Simulation summary

[PBEsol+U] cubic Zr₃SiO₈ (P4̄3m): atomic volume = 10 Å3/atom
[DFT (r2SCAN)] triclinic Mn₃CrLi₄O₈ (P1̄): largest single-site spin moment (m_max) = 3.700 Bohr magnetons
[PET-OMat-S (machine-learned potential)] tetragonal Sn₂RbPCl₆ (P4/mmm): lowest q = 0 optical phonon frequency ν_opt (minus sign if imaginary) = 32.38 cm^-1
[DFT (PBE)] orthorhombic VSe (vanadium monoselenide) (Cmcm), +3% isotropic strain within the (001) plane: largest single-site spin moment (m_max) = 2.775 Bohr magnetons
[r²SCAN+rVV10] graphite (C) (P63/mmc): atomic volume = 9 Å3/atom; vs lab value: volume 8.82 Å³/atom (diffraction)
[DFT (PBE)] monoclinic Tl₂ZnCl₄ (thallium tetrachlorozincate) (P2₁): average distance from the Cl site to its first coordination shell = 2.292 angstrom
[DFT (r2SCAN)] Ba2LuMn4O8 (Cmmm): calculated E_CBM − E_VBM over the mesh k-points only (may exceed the true Eg, taken as 0 if below 0.1 eV) = 0.00 eV
[DFT (PBE)] tetragonal TaBiCa₂O₆ (I4/m), external pressure of 10 GPa: relative change in volume ΔV/V0 = -6.588 %
[MACE-MPA-0 (machine-learned potential)] orthorhombic B₄P₂AsSb (Pmm2): lowest q = 0 optical phonon frequency ν_opt (minus sign if imaginary) = 106.4 cm^-1
[DFT (PBE)] Sn₂TiSe₆, two-dimensional crystal, +1.5% uniaxial strain along the shortest lattice vector: electron affinity (EA) = 5.7 eV
[GFN1-xTB (tight binding)] 1T-NbSe2 (P-3m1): density of states within about 0.2 eV of the Fermi energy = 1.209 states/eV per atom, average band velocity magnitude at EF = 2.057 10⁵ m/s
[LDA (VWN)] MgZnSe2 (R-3m): calculated minimum direct band gap = 0.522 eV